Simulation summary

HSE06 gives Co2B (space group I4/mcm) a frequency of the lowest Γ-point optical mode (negative values denote imaginary frequencies) of -634.7 cm⁻¹.
MS0 predicts that CaAg2GeS4 (space group I222) (+0.75% uniaxial strain along [100]) has a strain-induced change in total energy of 0.317 meV/atom and a uniaxial stress (tension positive) of 0.548 GPa.
PBEsol predicts that BaPtInSn2 (space group Imm2) (biaxially strained by +0.8% in the (001) plane) has an electronic density of states near the Fermi level (within about 0.2 eV) of 0.409 states/eV per atom, a strain-induced change in total energy of 0.958 meV/atom and a mean in-plane stress σ_∥ (positive = tensile) of 0.712 GPa.
MACE-MPA-0 (machine-learned potential) predicts that SrCu3O4 (space group Cmmm) (-1.5% uniaxial strain along [010]) (remark: without LO-TO splitting) has a highest phonon wavenumber at q = 0 (without LO–TO splitting) of 522 cm⁻¹.
HSE12s gives LiTaPtHg (space group F-43m) (lattice fixed to that of LiTaPtZn) a computed E_gap of 1.6 eV.
HSE06 gives Ag2CO3 (space group P21/m) (at 7.5 GPa) an average volume per atom of 12 Å^3/atom. Measurements on Ag2CO3 (P21/m) at ambient pressure find a volume of 12.57 Å³/atom (diffraction).
r2SCAN predicts that Ta3Ir5 (space group Amm2) (at 3 GPa) has an average volume per atom of 15 Å^3/atom.
HSE06 gives ordered CuS0.5Te0.5 (space group P-4m2) (remark: without LO-TO splitting) a highest phonon wavenumber at q = 0 (without LO–TO splitting) of 331 cm⁻¹.
r2SCAN-L predicts that Mg2Pd3Sn (space group P-3m1) has an average volume per atom of 17 Å^3/atom.
r2SCAN+SOC gives Sr2YAgS4 (space group P2/m) a computed E_gap of 1.2 eV.
PBEsol gives AlB2-type ScB2 (space group P6/mmm) (biaxially strained by -1.6% in the (0001) plane) an electronic density of states near the Fermi level (within about 0.2 eV) of 0.312 states/eV per atom, a ⟨v_F⟩ of 6.140 10⁵ m/s, a strain-induced change in total energy of 8.914 meV/atom and a mean in-plane stress σ_∥ (positive = tensile) of -9.097 GPa.
HSE06 gives Sr2CuO3 (space group Immm) (-1% strain applied along the [001] axis) an electronic density of states near the Fermi level (within about 0.2 eV) of 0.086 states/eV per atom, a strain-induced change in total energy of 0.768 meV/atom and a uniaxial stress (tension positive) of -1.732 GPa.